## Sn₂S₂SeTe [P3m1, No. 156]
HSE06+D3(BJ) results
formation energy: -0.40 eV/atom

## CoSi₂ [I4/mcm, No. 140], at 3 gigapascals
PET-OMAD-S (machine-learned potential) results
volume: 11.6 Å³/atom
experiment: CoSi2 (Fm-3m) at ambient pressure: volume 12.87 Å³/atom (diffraction)

## V₄Ge₃Sn [R3m, No. 160]
r2SCAN+SOC results
volume: 18.1 Å³/atom

## CoLaSi [I4₁md, No. 109]
MS1 results
density of states within about 0.2 eV of the Fermi level: 0.686 states/eV per atom